According to HSE06, wurtzite GaP (P63mc) has a calculated band gap of 2.17 eV. When GaP (P63mc) is measured, the band gap is 2.19 eV (nanostructure, film, 10 K, photoluminescence excitation).
At the r²SCAN level, Li2SiSb (No. 123) shows a bulk modulus B0 of 48 GPa.
According to r²SCAN, Ta3Cr8Al (No. 156) has a bulk modulus B0 of 244 GPa.
According to r2SCAN+rVV10, a (22-1) slab of RaPtH3 (No. 15) has an ionization potential (IP) of 3.67 eV.
According to r2SCAN+rVV10, NaLiTe (No. 62) has a D_calc of 3.62 g cm⁻³, an E_hull (compound itself excluded from the hull) of -25 meV/atom and a crystal binding energy relative to isolated atoms of 2.92 eV atom⁻¹.
According to r²SCAN, LaIn3S6 (No. 11) has a κL along a at room temperature (BTE, r2SCAN) of 1.15 W/mK, a r2SCAN lattice thermal conductivity κL in the b direction at room temperature from the phonon Boltzmann equation of 1.79 W/mK, a c-axis κ_lat at room temperature from first-principles Boltzmann transport (r²SCAN) of 0.83 W/mK, a κ-weighted median phonon MFP (r2SCAN, BTE, 300 K) of 16.8 nm, a directionally averaged lattice thermal conductivity κl at room temperature for a monoisotopic composition (Peierls–Boltzmann equation, r2SCAN) of 1.29 W/mK and a proportion of heat-carrying phonon scattering due to four-phonon interactions in an r2SCAN BTE calculation at room temperature of 9.0 %.
According to r²SCAN, Cd2B9N9 (P-6) has a variation of reflectance R with polarisation at 633 nm of 10 points.
At the HSE06 level, ordered Cd0.5Zn0.5O (No. 115) shows a calculated band gap of 1.47 eV.
According to r²SCAN, ZnGaPS (No. 160) has a modulus of rigidity of 46 GPa and an elastic modulus (E) of 115 GPa.
At the r2SCANh level, lutetium tungstate (No. 15) shows an E_form of -2.81 eV atom⁻¹.
At the r2SCAN+U level, Cs4Cu6O5 (No. 190) shows an E_form of -1.00 eV atom⁻¹.
According to r²SCAN, MgZn4InAlO8 (No. 10) has a V/N of 11.5 Å3/atom.